First-principles data

With PET-MAD-S 1.6 (machine-learned potential), we obtain for Ga2AlN3 in P3m1, No. 156 a mean atomic volume of 11.1 Å³ per atom.
Calculations on HfTi3O8 in Immm, No. 71 (+1.5% equibiaxial strain in (001)) with DFT-PBEsol yield a wavenumber of the lowest-lying optical phonon at the Brillouin zone centre (negative if imaginary) of -140.9 cm⁻¹, a mean electronic dielectric constant ε∞ of 7.137 and a n∞ (orientational average) of 2.672.
Calculations on Si2CGe in Pmm2 with PBEsol+D3 yield a mean atomic volume of 15.4 Å³ per atom.
With PET-OMat-S (machine-learned potential), we obtain for HfSiO4 in F-43m, No. 216 (-1.2% uniaxial strain parallel to [111]) a strain energy Es of 0.781 meV/atom and a uniaxial normal stress (compression negative) of -0.909 GPa.
With DFT-r2SCAN, we obtain for CsCl-type TiRh a density of states N(E) averaged over approximately EF ± 0.2 eV of 1.349 states/eV per atom and an average Fermi velocity of 3.593 10⁵ m/s.
Calculations on fcc Ti with DFT-PBEsol yield a mass density of 4.766 g cm⁻³, an average distance from each atom to its closest neighbor of 2.868 Å, a lattice parameter a of 4.056 Å and a Ti-site bond length averaged over the 12 nearest neighbours of 2.868 Å. In experiments on Ti (fcc, Fm-3m), a = 4.116 Å (film, nanostructure, nanocrystalline, ECR plasma sputtered on NaCl, X-ray and electron diffraction). In experiments on Ti (α, hexagonal, P63/mmc), the density is 4.5 g/cm³.
With MACE-MPA-0 (machine-learned potential), we obtain for MoWCrN3 in P3m1, No. 156 an elastic stiffness constant C44 of 150.6 GPa, a VRH Poisson's ratio of 0.309, a polycrystalline longitudinal sound velocity of 7.470 km s⁻¹, a shear sound speed (polycrystalline) of 3.930 km s⁻¹ and a θD from elastic constants of 616.6 K.
With MACE-MPA-0 (machine-learned potential), we obtain for Ti2Si3C5 in P3m1, No. 156 (+2.4% uniaxial strain parallel to [1-100]) a strain energy Es of 5.568 meV/atom and a uniaxial normal stress (compression negative) of 6.397 GPa.
Calculations on L12 TiPd3 with r²SCAN+SOC yield a calculated band-gap energy of 0.00 eV.
With DFT-PBE, we obtain for Ni2HfSnO6 in R3, No. 146 a formation energy of -1.72 eV atom⁻¹.
With PW91+U, we obtain for TeMoO6 in P4/mmm, No. 123 (remark: doubtful) a density of states N(E) averaged over approximately EF ± 0.2 eV of 0.060 states/eV per atom.
Calculations on hexagonal YAlO3 with PET-OMat-S (machine-learned potential) yield a mean atomic volume of 12.0 Å³ per atom. Experimentally, it has a volume of 12.34 Å³/atom (diffraction).
With PET-MAD-S 1.6 (machine-learned potential), we obtain for InAl2PAs2 in Imm2, No. 44 a mean atomic volume of 23.8 Å³ per atom.
With DFT-PBE, we obtain for Nb4VN5 in P-6m2, No. 187 (+2% equibiaxial strain in (0001)) a density of states N(E) averaged over approximately EF ± 0.2 eV of 0.158 states/eV per atom.
With DFT-PBEsol, we obtain for PbSi5C5Sn in P3m1, No. 156 (remark: doubtful) a density of states N(E) averaged over approximately EF ± 0.4 eV of 0.156 states/eV per atom.
With PBE+D3(BJ), we obtain for Al3PAs2 in P3m1 a conduction-band effective mass of 0.32 mₑ.